Mo2TeS3 (P3m1), start: HSE06 | G0W0 from HSE06 | least direct gap by G0W0 from HSE06: 1.11 eV | excess of the least direct gap over the band gap by G0W0 from HSE06: 0.47 eV
Ir3Zr5 (P63/mcm, no. 193) | r²SCAN | bulk modulus: 168 GPa
AsCdPSi (I212121, no. 24) | HSE06 | net magnetic moment: 0.00 μB per atom
Tc2WZr (Fm-3m, no. 225) | r²SCAN | net magnetic moment: 0.00 μB per atom
CdFe2 (1 0 0) (Fd-3m, no. 227) | r²SCAN | surface energy: 1.52 J/m²
AsNTh (P21/m, no. 11) | r²SCAN | bulk modulus: 66 GPa
B6Mn5 (Cmmm, no. 65), u: 5.0, double counting: fixed, bands: r2scan, kelvin: 600 | r²SCAN+DMFT at 600 K with U = 5 eV and a fixed double counting | magnetic ions' share of the states at the poorer edge of the gap by DMFT, taken as 0 if there is no gap or a wide band sets it: 0.00 %
CuGeZr4 (I422, no. 97) | r²SCAN | mass that the first step takes up as H2: 0.52 %
Y3Ga5O12 (Ia-3d) | G0W0 with spin-orbit coupling | calculated band gap: 6.03 eV [measured: band gap = 6.6 eV (garnet, 298 K)]
wurtzite aluminum nitride | derived from r²SCAN and from AFQMC on cohesion (with the RPA's size correction) | cohesive energy by AFQMC per volume: 0.5617 eV/Å³
tulameenite (CuFePt2) | r²SCAN | calculated band gap: 0.00 eV
AsHfPd (0001) (P-62m, no. 189) | r²SCAN | surface energy: 0.97 J/m²
As2BaGeZn4 (P4/mmm, no. 123) | r²SCAN | bulk modulus: 59 GPa
GeHf2Mn3 (P63/mmc, no. 194) | r²SCAN | density: 10.23 g/cm³ | energy above competing phases: 50 meV/atom | cohesive energy: 4.74 eV/atom | states at Fermi level: 0.47 per eV per atom
BaCaPb (Pnma, no. 62) | HSE06 | calculated least direct gap: 0.66 eV | calculated band gap with spin-orbit coupling: 0.37 eV
Al2Li2O6Si (C222, no. 21) | r²SCAN | shear modulus: 51 GPa | Young's modulus: 134 GPa
K2CN2 (potassium carbodiimide) (C2/m, no. 12) | r²SCAN+rVV10 | volume: 17.5 Å³ per atom
As4Mn3Rh (Pm, no. 6) | r²SCAN | formation energy: -0.37 eV per atom
In2O7V2 (Fd-3m, no. 227), start: HSE06 | G0W0 from HSE06 | band gap by G0W0 from HSE06: 1.87 eV | least direct gap within one spin by G0W0 from HSE06: 2.47 eV | splitting of the conduction edge between the spins by G0W0 from HSE06: 0.26 eV | splitting of the valence edge between the spins by G0W0 from HSE06: 1.05 eV
CdPuO4 (Cmmm) | r²SCAN | formation energy: -2.22 eV per atom
L12 trinickel aluminide | r²SCAN | largest atomic moment: 0.36 μB | magnetisation: 0.24 T | size of the spin polarisation at Fermi level: 60 % | lead of parallel spins over the best other order: 27 meV per magnetic atom [measured: ordered moment = 0.075 μB (cubic Cu3Au type (L1_2), for Ni, magnetisation), saturation moment per atom = 0.0575 μB (L12)]
BBaNaO3 (C2/m, no. 12) | r²SCAN | bulk modulus: 73 GPa
cubic cadmium selenide (F-43m, no. 216) | HSE06 | calculated least direct gap: 1.48 eV [measured: band gap = 1.7 eV (zincblende, 300 K)]
Hf2MgN3 (2 0 3) (Pnma, no. 62) | r²SCAN | surface energy: 1.53 J/m²
Mg2FeH6 (magnesium iron hexahydride) (Fm-3m, no. 225), (1 1 1) surface plane, ISPIN = 1 | r²SCAN | surface energy: 0.64 J/m²
LaAuO2 (P63/mmc), start: r²SCAN | GW (G0W0 from r²SCAN) | calculated band gap: 4.11 eV
NbO (niobium monoxide) (Pm-3m, no. 221) | r²SCAN | bulk modulus: 260 GPa
F5SrTl (C2/c, no. 15) | G0W0 from r²SCAN (with r²SCAN's spin-orbit coupling added) | calculated least direct gap by G0W0 with spin-orbit coupling: 6.16 eV | calculated excess of the least direct gap over the band gap by G0W0 with spin-orbit coupling: 0.05 eV
ScZr3N (Pm-3m) | r²SCAN | shear modulus: 64 GPa | Young's modulus: 165 GPa
Ti2SnC MAX phase (P63/mmc) | r²SCAN | phonon-limited resistivity at 300 K along the best direction in r2SCAN: 11.19 μΩ cm | ratio of the highest to the lowest resistivity by direction in r2SCAN: 2.49 | phonon-limited resistivity at 77 K by Ziman's formula in r2SCAN: 1.40 μΩ cm | rise of the phonon-limited resistivity with temperature at 300 K in r2SCAN: 0.419 % per K | Drude lifetime of the electrons at 300 K in r2SCAN: 16.3 fs | plasma energy in r2SCAN: 4.63 eV
KIrAs (P4/nmm) | rev-vdW-DF2 | volume: 27.5 Å³ per atom
Cu4MnPd3 (R-3m, no. 166) | r²SCAN | net magnetic moment: 0.58 μB per atom